When a neutral Mn-on-Ni antisite (next to 4 Mn, 6 Ni and 2 Pt) in Mn2Pt3Ni3 [P4mm] (32-atom cell) is calculated with PBEsol, the density of states within about 0.4 eV of the Fermi energy is 0.963 states/eV per atom, the spin polarization near E<sub>F</sub> is 20.50 %, the net μ<sub>spin</sub> per cell is 36.96 μ_B and the maximum local spin moment is 3.427 μ_B.
When phosphorus at the tellurium position (P<sub>Te</sub>) in Ge<sub>4</sub>TeSe<sub>3</sub> [R3m, no. 160] (1 in every 4 substituted) is calculated with PET-OMat-S (machine-learned potential), the substitutional energy is 0.37 eV.
When a thin film exposing the (111) face of CeAl<sub>3</sub> (≈10 Å thick, Ce → Y substitution at the outermost Ce sites) is calculated with PBEsol, the density of states within about 0.2 eV of the Fermi energy is 1.094 states/eV per atom.
When neutral interstitial sulfur (S<sub>i</sub>) in TiSnS<sub>3</sub>Se [P3m1, no. 156] (periodic cell with 24 atoms) is calculated with HSE06 (remark: doubtful), the net μ<sub>spin</sub> per cell is 0.500 μ_B and the maximum local spin moment is 0.251 μ_B.
We ran rev-vdW-DF2 on a (0001)-oriented surface of BaSr<sub>4</sub> [R-3m, no. 166] (t<sub>film</sub> = 17.2 Å) and found that its workfunction is 2.49 eV.
When a (100) film of CrP (about 8 Å thick, with Sb for the outermost P) is calculated with PBE, the density of states within about 0.2 eV of the Fermi energy is 1.082 states/eV per atom, the spin polarization near E<sub>F</sub> is -0.40 % and the maximum local spin moment is 0.418 μ_B.
We ran r²SCAN on a neutral zinc-site vacancy (V<sub>Zn</sub>) in ZnSiN<sub>2</sub> [R3m, no. 160] (periodic cell with 28 atoms) and found that its maximum local spin moment is 0.318 μ_B.
When a two-dimensional structure of PbSnI<sub>4</sub> [P2/m, no. 10] (3 layers thick) is calculated with PBE+D3(BJ), the E<sub>vac</sub> − E<sub>CBM</sub> is 3.83 eV.
We ran PBE on neutral antisite titanium on the phosphorus sublattice (Ti<sub>P</sub>) (site 1 of 2) in Ti<sub>2</sub>P [P-62m, no. 189] (periodic cell with 27 atoms) and found that its density of states within about 0.4 eV of the Fermi energy is 0.841 states/eV per atom.
We ran PET-OMAD-S (machine-learned potential) on ZrTa<sub>3</sub>C<sub>4</sub> [Pm-3m, no. 221] and found that its incompressibility is 283 GPa.
When a (100)-oriented surface of ZrPtSi<sub>2</sub> [Pmn2<sub>1</sub>, no. 31] (t<sub>film</sub> = 8.1 Å) is calculated with PBEsol, the average nearest-neighbour interatomic distance is 2.526 angstrom, the separation of the film's two opposite outermost atomic planes is 6.271 angstrom and the min. internuclear distance is 2.454 angstrom.
We ran PBE on neutral interstitial bismuth (Bi<sub>i</sub>) in half-Heusler GdPtBi (24-atom cell, chemical potentials of the pure elements) (remark: doubtful) and found that its formation energy E<sub>f</sub> is 3.23 eV.
When a (110)-oriented surface of CsCl-type CoFe (t<sub>film</sub> = 4.0 Å) is calculated with PBE, the workfunction is 4.73 eV.
When a (010)-oriented surface of GaAl<sub>2</sub>PAs<sub>2</sub> [Imm2, no. 44] (t<sub>film</sub> = 6.0 Å) is calculated with PBE+SOC, the E<sub>vac</sub> − E<sub>CBM</sub> is 4.87 eV.
When SnGe<sub>4</sub>STe<sub>4</sub> [R3m, no. 160] is calculated with PBE, the calculated min. direct gap is 0.664 eV.
We ran SevenNet-0 (machine-learned potential) on a neutral Se vacancy (next to 3 Sb) in GeSb2Se2Te2 [R3m] (28-atom cell, from the pure elements) (remark: doubtful: it includes the strain energy of another functional's geometry) and found that its formation energy E<sub>f</sub> is 0.94 eV.
When Zn<sub>5</sub>Se<sub>2</sub>Te<sub>3</sub> [R3m, no. 160] is calculated with Stillinger-Weber (force field), the V/N is 26.1 Å3/atom.
When a (100)-oriented surface of Sr<sub>2</sub>Ca<sub>2</sub>SiGe [Pmn2<sub>1</sub>, no. 31] (t<sub>film</sub> = 4.9 Å) is calculated with PBEsol, the surface energy per unit area is 0.59 J/m^2.
When AgAsO3 [R-3c] is calculated with PBEsol, the V/N is 14.4 Å3/atom. Measurements on AgAsO3 (Pca21) find a volume of 13.57 Å³/atom (diffraction).
We ran PBE on a (11-20)-oriented surface of In<sub>2</sub>GaAsSb<sub>2</sub> [P3m1, no. 156] (t<sub>film</sub> = 4.5 Å) and found that its surface energy per unit area is 0.31 J/m^2.
When a neutral Ti vacancy in HfTiO4 [Pc] (24-atom cell) is calculated with PBEsol, the net μ<sub>spin</sub> per cell is 4 μ_B and the maximum local spin moment is 0.675 μ_B.
When a (010)-oriented surface of FeNiB<sub>2</sub> [P2<sub>1</sub>/m, no. 11] (t<sub>film</sub> = 7.5 Å) is calculated with PET-MAD-S 1.6 (machine-learned potential), the surface energy per unit area is 3.04 J/m^2.
When a (11-20)-oriented surface of rhombohedral BiAlO<sub>3</sub> (t<sub>film</sub> = 5.4 Å) is calculated with PBEsol, the calculated band-gap energy is 2.43 eV.
We ran LDA on a (11-20)-oriented surface of InAlAsSb [P3m1, no. 156] (t<sub>film</sub> = 8.7 Å) and found that its E<sub>vac</sub> − E<sub>CBM</sub> is 4.03 eV.